Computed values

Crystal, Space group, Case, Method, Remark, Average volume per atom [A^3/atom], experimental value
ZrSnO₄, Cmmm, -, DFT (PBEsol), -, 12.5, -
GaAl2As3, I-4m2, -2% biaxial strain in the (001) plane, GFN1-xTB (tight binding), -, 22.0, -
ordered HgSe₀.₅Te₀.₅, P3m1, +2% uniaxial strain along [11-20], DFT (PBEsol), -, 31.8, -
ordered In₀.₅Ga₀.₂₅Al₀.₂₅P, P4̄m2, +1% biaxial strain in the (001) plane, PET-OMat-S (machine-learned potential), -, 23.7, -
Pt₂RuNiSi₄, Pm, -, MACE-MPA-0 (machine-learned potential), -, 14.2, -
ordered Mg₀.₅Zn₀.₅O, Cm, -1% biaxial strain in the (100) plane, rigid-ion Morse (force field), -, 11.8, -
ordered Mg₀.₇₅Cd₀.₂₅F₂, Cmmm, +3% uniaxial strain along [100], PET-OMAD-S (machine-learned potential), -, 12.3, -
Ga2Se3, R-3c, -, SevenNet-l3i5 (machine-learned potential), -, 22.8, Ga2Se3 (Cc): volume = 24.56 Å³/atom (diffraction)
orthorhombic perovskite lanthanum manganite, -, +0.8% biaxial strain in the (001) plane, DFT (PBEsol), -, 11.8, unstrained LaMnO3 (Pnma): volume = 12.14 Å³/atom (diffraction)
Ti₂NbVN₄, C2/m, +1.2% biaxial strain in the (001) plane, PET-MAD-S 1.6 (machine-learned potential), -, 9.8, -
Mo2CoNiP2, P-62m, -, MACE-MPA-0 (machine-learned potential), -, 11.9, -
rock-salt SrTe, Fm-3m, -1.6% biaxial strain in the (001) plane, DFT (PBEsol), -, 35.1, -
ordered In₀.₅Ga₀.₅Te, I4/mcm, +2.4% uniaxial strain along [001], DFT (PBEsol), doubtful, 28.7, -
Ta4Ge3, R3m, -, PET-OMAD-S (machine-learned potential), -, 16.8, -
CaMgF4, Cmmm, +2.4% uniaxial strain along [100], DFT (PBEsol), -, 13.4, -
Th₂Ag, I4/mcm, -, DFT (r2SCAN), -, 28.0, volume = 28.06 Å³/atom (diffraction)
MnFe₂, P3̄m1, -, PET-OMat-S (machine-learned potential), -, 11.0, -
HfNb₃Si₄, Pmmm, -, DFT (PBEsol), -, 15.8, -
Ag₃In₃SnSb, Pmm2, -1.2% uniaxial strain along [010], MACE-MPA-0 (machine-learned potential), -, 24.3, -
Ni6TiSi2, P-6, at 9 GPa, DFT (PBEsol), -, 10.6, -
Ba₂BiTaO₆, P4/mmm, -, PET-OMat-S (machine-learned potential), -, 16.3, -
DyNi₂Ga₃, P6/mmm, -, DFT (PBE), -, 15.8, -
FeSi-type cobalt monosilicide, -, -, DFT (r2SCAN), -, 10.6, -
CSi₁₃, R3, -, PET-OMAD-S (machine-learned potential), -, 18.2, -